When AlBaH<sub>5</sub> [Pna2<sub>1</sub>] is calculated with DFT-HSE06, the ε<sub>∞</sub> is 4.26, the index of refraction is 2.06, the double refraction is 0.030, the below-gap reflectance is 0.121 and the electronic polarizability is 10.2 Å³ per formula unit.

When tin diselenide [I-42d] is calculated with r2SCAN and r2SCAN+rVV10, the ε<sub>∞</sub> is 6.97, the ionic permittivity is 4.14, the index of refraction is 2.64, the double refraction is 0.137, the below-gap reflectance is 0.203 and the electronic polarizability is 14.5 Å³ per formula unit. Experimentally, SnSe2 (CdI2 type, P-3m1) has a size of the birefringence of 0.38 (single crystal, at 1000 nm). Experimentally, SnSe2 (P-3m1) has an electronic permittivity of 10.7 (in the basal plane) and a refractive index of 3.26 (at 589 nm, middle principal value).

We ran r2SCAN and r2SCAN+rVV10 on Au2(SeO3)2(SeO4) [Cmc21] and found that its ε<sub>∞</sub> is 4.35, its ionic permittivity is 2.54, its index of refraction is 2.09, its double refraction is 0.489, its below-gap reflectance is 0.124 and its electronic polarizability is 27.4 Å³ per formula unit.

We ran DFT-HSE06 on MoScCa<sub>2</sub>O<sub>6</sub> [P2<sub>1</sub>/c] and found that its ε<sub>∞</sub> is 4.69, its index of refraction is 2.17, its double refraction is 0.037, its below-gap reflectance is 0.136 and its electronic polarizability is 15.9 Å³ per formula unit.

When Ba3Y2O6 [I4/mmm] is calculated with DFT-r2SCAN, the ε<sub>∞</sub> is 3.86, the ionic permittivity is 42.8, the index of refraction is 1.96, the double refraction is 0.067, the below-gap reflectance is 0.106 and the electronic polarizability is 23.9 Å³ per formula unit.

When Al<sub>2</sub>CaAs<sub>2</sub> [R-3m] is calculated with DFT-HSE06, the ε<sub>∞</sub> is 9.45, the index of refraction is 3.07, the double refraction is 0.042, the below-gap reflectance is 0.259 and the electronic polarizability is 20.5 Å³ per formula unit.

When Ag<sub>2</sub>CuN<sub>4</sub>O<sub>12</sub> [P-1] is calculated with r2SCAN and HSE06, the ε<sub>∞</sub> is 2.80, the ionic permittivity is 4.06, the index of refraction is 1.67, the double refraction is 0.066, the below-gap reflectance is 0.063 and the electronic polarizability is 21.3 Å³ per formula unit.

When Nb<sub>2</sub>ZrZnO<sub>8</sub> [P2] is calculated with DFT-r2SCAN, the ε<sub>∞</sub> is 5.13, the ionic permittivity is 27.6, the index of refraction is 2.26, the double refraction is 0.146, the below-gap reflectance is 0.150 and the electronic polarizability is 19.3 Å³ per formula unit.

When potassium hexachloromanganate(IV) [Fm-3m] is calculated with r2SCAN+U and HSE06, the ε<sub>∞</sub> is 3.35, the ionic permittivity is 3.89, the index of refraction is 1.83, the double refraction is 0.000, the below-gap reflectance is 0.086 and the electronic polarizability is 24.0 Å³ per formula unit.

We ran DFT-HSE06 on Ca9O2F14 [P-3] and found that its ε<sub>∞</sub> is 2.19, its index of refraction is 1.48, its double refraction is 0.007, its below-gap reflectance is 0.037 and its electronic polarizability is 24.6 Å³ per formula unit.

When ZrAg<sub>3</sub>F<sub>7</sub> [Cm] is calculated with DFT-HSE06, the ε<sub>∞</sub> is 2.71, the index of refraction is 1.65, the double refraction is 0.026, the below-gap reflectance is 0.060 and the electronic polarizability is 13.9 Å³ per formula unit.

When BaGeSe<sub>2</sub> [Pmc2<sub>1</sub>] is calculated with r2SCAN and r2SCAN+rVV10, the ε<sub>∞</sub> is 8.36, the ionic permittivity is 10.6, the index of refraction is 2.89, the double refraction is 0.605, the below-gap reflectance is 0.236 and the electronic polarizability is 19.5 Å³ per formula unit.

When BaAg2TiF8 [P2/m] is calculated with DFT-r2SCAN, the ε<sub>∞</sub> is 2.75, the ionic permittivity is 7.49, the index of refraction is 1.66, the double refraction is 0.051, the below-gap reflectance is 0.062 and the electronic polarizability is 16.6 Å³ per formula unit.

When hambergite (Be<sub>2</sub>BO<sub>4</sub>H) is calculated with DFT-r2SCAN, the ε<sub>∞</sub> is 2.54, the ionic permittivity is 2.15, the index of refraction is 1.59, the double refraction is 0.074, the below-gap reflectance is 0.052 and the electronic polarizability is 5.31 Å³ per formula unit. In the lab, it shows a refractive index of 1.59 (hambergite, at 589 nm, mean refractive index) and a size of the birefringence of 0.072 (hambergite, single crystal, at 589 nm).

We ran DFT-r2SCAN on Sc<sub>2</sub>CaS<sub>4</sub> [Pnma] and found that its ε<sub>∞</sub> is 6.73, its ionic permittivity is 12.4, its index of refraction is 2.59, its double refraction is 0.111, its below-gap reflectance is 0.197 and its electronic polarizability is 22.8 Å³ per formula unit.

We ran r2SCAN and r2SCAN+rVV10 on AlSr<sub>2</sub>GeP [P2<sub>1</sub>/m] and found that its ε<sub>∞</sub> is 11.8, its ionic permittivity is 7.80, its index of refraction is 3.44, its double refraction is 0.814, its below-gap reflectance is 0.302 and its electronic polarizability is 26.5 Å³ per formula unit.

We ran r2SCAN and HSE06 on Sr3CaCu2O6 [Cm] and found that its ε<sub>∞</sub> is 4.19, its ionic permittivity is 8.10, its index of refraction is 2.05, its double refraction is 0.327, its below-gap reflectance is 0.118 and its electronic polarizability is 20.6 Å³ per formula unit.

When CaSiTeO<sub>6</sub> [P312] is calculated with DFT-HSE06, the ε<sub>∞</sub> is 3.12, the index of refraction is 1.77, the double refraction is 0.151, the below-gap reflectance is 0.077 and the electronic polarizability is 10.5 Å³ per formula unit.

We ran DFT-HSE06 on Sb<sub>2</sub>TeS<sub>2</sub> [R-3m] and found that its ε<sub>∞</sub> is 19.2, its index of refraction is 4.38, its double refraction is 1.587, its below-gap reflectance is 0.395 and its electronic polarizability is 27.6 Å³ per formula unit.

We ran DFT-r2SCAN on h-MgO [P63/mmc] and found that its ε<sub>∞</sub> is 2.82, its ionic permittivity is 4.06, its index of refraction is 1.68, its double refraction is 0.004, its below-gap reflectance is 0.064 and its electronic polarizability is 1.99 Å³ per formula unit. Measurements on MgO (Fm-3m) find an electronic permittivity of 2.944 (single crystal, 300 K) and a refractive index of 1.74 (mean index).

We ran DFT-HSE06 on Nd<sub>4</sub>Na<sub>5</sub>Si<sub>4</sub>O<sub>16</sub>F [I-4] and found that its ε<sub>∞</sub> is 2.90, its index of refraction is 1.70, its double refraction is 0.009, its below-gap reflectance is 0.068 and its electronic polarizability is 36.1 Å³ per formula unit.

We ran r2SCAN+U and HSE06 on RhNiF<sub>6</sub> [R-3] and found that its ε<sub>∞</sub> is 3.16, its ionic permittivity is 2.05, its index of refraction is 1.78, its double refraction is 0.041, its below-gap reflectance is 0.079 and its electronic polarizability is 9.51 Å³ per formula unit.

When bismuth oxide [P2<sub>1</sub>/c] is calculated with DFT-HSE06, the ε<sub>∞</sub> is 5.40, the index of refraction is 2.32, the double refraction is 0.128, the below-gap reflectance is 0.159 and the electronic polarizability is 12.0 Å³ per formula unit. Experimentally, Bi2O3 (monoclinic, P21/c) has a refractive index of 2.45 (at 589 nm, only one index listed).

We ran r2SCAN and PBEsol+U on Mn<sub>2</sub>SiSe<sub>4</sub> [Pnma] and found that its ε<sub>∞</sub> is 7.69, its ionic permittivity is 6.10, its index of refraction is 2.77, its double refraction is 0.156, its below-gap reflectance is 0.221 and its electronic polarizability is 26.5 Å³ per formula unit.